Computed values

At the revPBE level, CoFe in Pm-3m (at 6 GPa) shows a volume per atom of 11.5 Å³ per atom. In experiments on CoFe (Pm-3m) at ambient pressure, the volume is 11.66 Å³/atom (diffraction).
According to MACE-MPA-0 (machine-learned potential), MgZn3O4 in P3m1 (-3.6% biaxial strain in the (11-20) plane) has a volume per atom of 12.0 Å³ per atom.
At the PET-OMAD-S+D3(BJ) (machine-learned potential) level, Al2SeS in P-6m2 (-0.75% biaxial strain in the (0001) plane) shows a volume per atom of 21.7 Å³ per atom.
At the rVV10 level, α-GeSe shows a volume per atom of 24.9 Å³ per atom. Experimentally, GeSe (Pnma) has a volume of 22.91 Å³/atom (diffraction).
According to PET-OMat-S (machine-learned potential), double perovskite Ba₂CuWO₆ has a volume per atom of 14.1 Å³ per atom. As measured, it has a volume of 13.37 Å³/atom (diffraction).
According to DFT (PBE), rhombohedral ordered Ta₀.₂₅Nb₀.₇₅N in R3̄m, rhombohedral has a volume per atom of 10.8 Å³ per atom.
At the PET-OMat-S (machine-learned potential) level, fluorite-type PtSn2 in Fm-3m (-0.8% biaxial strain in the (001) plane) shows a volume per atom of 23.3 Å³ per atom. Measurements on unstrained PtSn2 (Fm-3m) find a volume of 22.25 Å³/atom (diffraction).
At the DFT (PBEsol) level, monoclinic Ge1 Pt3 Si3 Zr1 in Pm, monoclinic (+2% biaxial strain parallel to (001)) shows a volume per atom of 16.0 Å³ per atom.
According to TPSS, HfZrO4 in P-4m2 has a volume per atom of 11.2 Å³ per atom.
According to DFT (PBE), dhcp Al (+1% biaxial strain parallel to (0001)) has a volume per atom of 16.8 Å³ per atom. Experiment gives unstrained Al (Fm-3m) a volume of 16.41 Å³/atom (diffraction).
At the DFT-LDA level, tetragonal Ag1 Cu2 Ni1 in P4/mmm, tetragonal shows a volume per atom of 11.9 Å³ per atom.
According to DFT (PBE), NdGdV2O6 in P4/mmm has a volume per atom of 11.4 Å³ per atom.